First-principles data

[DFT (r2SCAN)] SrPdAuGa2 (I-4m2): hyperbolic bandwidth = 0.00 eV, avg. Im ε_inter for λ from 800 to 2500 nm = 35
[DFT (r2SCAN)] CsTaTeO₆ (P312): magnitude of the O quadrupole coupling constant = 5.80 MHz, position of the highest-frequency peak in the oxygen NQR spectrum = 1.73 MHz
[DFT (r2SCAN)] La5Ru (C2/m): relative change in magnetic moment per unit volumetric strain, (dM/M)/(dV/V) = 6.55, bulk modulus (K) = 21.9 GPa
[DFT (r2SCAN)] strontium magnesium silicide (SrMg₅Si₂) (Immm): g(EF) = 0.27 per eV per atom
[DFT (r2SCAN)] MnAgZn6 (P4/mmm): imaginary dielectric function ε2 (interband only) at 3 eV = 14, imaginary dielectric function ε2 (interband only) at 5 eV = 5.0
[DFT (r2SCAN)] Sc3Au4Si2 (C2/m): E_form = -0.75 eV per atom
[DFT (r2SCAN)] Ba-Pd compound BaPd (P6₃/mmc): single-crystal elastic constant C11 = 58.2 GPa, single-crystal elastic constant C12 = 32.5 GPa, single-crystal elastic constant C13 = 27.9 GPa, single-crystal elastic constant C33 = 73.4 GPa, single-crystal elastic constant C44 = 14.1 GPa
[DFT (r2SCAN)] lithium gallium rhodium oxide (Li₄GaRhO₆) (C2): volume = 8.8 Å^3/atom
[DFT (r2SCAN)] barium calcium zinc oxide (BaCaZnO₃) (Cmcm): Ba 5p orbital occupancy per atom = 5.9, Ba 5p-band center vs. VBM (occupied states) = -11.14 eV, Zn 3d orbital occupancy per atom = 9.9, Zn 3d-band center vs. VBM (occupied states) = -5.15 eV, O 2p orbital occupancy per atom = 5.4, O 2p-band center vs. VBM (occupied states) = -1.43 eV
[DFT (r2SCAN)] Zr2PdCu3Al2 (P3m1): average Zr Bader charge = 1.61 e, average Pd Bader charge = -1.94 e, average Cu Bader charge = -1.27 e, average Al Bader charge = 1.27 e
[r²SCAN+rVV10] NbBr₂F₂ (Immm): Nb 4d orbital occupancy per atom = 3.1, Nb 4d-band center vs. VBM (occupied states) = -3.43 eV, Br 4p orbital occupancy per atom = 5.2, Br 4p-band center vs. VBM (occupied states) = -2.69 eV, F 2p orbital occupancy per atom = 5.4, F 2p-band center vs. VBM (occupied states) = -4.89 eV
[r²SCAN with spin–orbit coupling] BiHg₄S₂Cl₅ (P2₁): r2SCAN+SOC band gap = 2.23 eV [measured: band gap 2.52 eV (powder, diffuse reflectance)]